Calculated properties

1. Ti5Co6Cu (Immm), uniaxial [001] strain of +3%, laterally clamped: DFT (r2SCAN) mean distance to the nearest neighbour 2.496 Å, shortest distance from Ti to its first shell of neighbours 2.452 Å, longest distance from Ti to its first shell of neighbours 3.071 Å
2. Sn5CdTe6 (C2/m), +1% [010] uniaxial strain: SG4 volume 30.0 Å³ per atom
3. SrBaZrVO6 (F-43m): DFT (LDA) net magnetic moment 0.09 μB per atom
4. FeCoIn (I4mm): MACE-MPA-0 (machine-learned potential) formation energy 0.13 eV per atom
5. MnFeCoNi (R3m): PET-OMat-S (machine-learned potential) formation energy 0.05 eV per atom
6. In2GaAlO6 (Cm), biaxial ε∥ = +0.5%, (010) plane: DFT (LDA) computed smallest direct gap 1.872 eV
7. VMo3 (Fm-3m), P = 5 GPa: hybrid DFT (HSE06) bulk modulus 293 GPa
8. Cr8InGa (P4/m), [110]–[001] shear strain: +1.5%: MS-B86bl density of states within about 0.2 eV of the Fermi level 0.109 states/eV per atom, largest spin moment on one atom 1.954 μB
9. Nb3Zr2W3 (Immm), +3.6% shear strain between [100] and [001]: CHGNet 0.3.0 (machine-learned potential) energy relative to the unstrained cell 2.931 meV/atom, shear stress 1.354 GPa
10. GeC (R3m): DFT (PBEsol) (remark: without LO-TO splitting) highest zone-center phonon frequency 775 cm⁻¹
11. FeCoPtNi (P2/m): PET-OMat-S (machine-learned potential) formation energy -0.08 eV per atom
12. AlSbO4 (Cmcm): DFT (LDA) computed smallest direct gap 1.467 eV
13. La2PdNiPb2 (P-6m2): TM density of states within about 0.2 eV of the Fermi level 0.626 states/eV per atom
14. cubic Laves phase Au2Pb, biaxial ε∥ = -0.5%, (001) plane: PET-OMat-S (machine-learned potential) volume 22.2 Å³ per atom [experiment: unstrained Au2Pb (Fd-3m): volume = 20.75 Å³/atom (diffraction)]
15. CoAlSi (Pnma): DFT (r2SCAN) density of states within about 0.4 eV of the Fermi level 0.431 states/eV per atom
16. Cr3Pt4Cu (P4/mmm): DFT (LDA) (remark: not the ground state; doubtful) net magnetic moment 0.00 μB per atom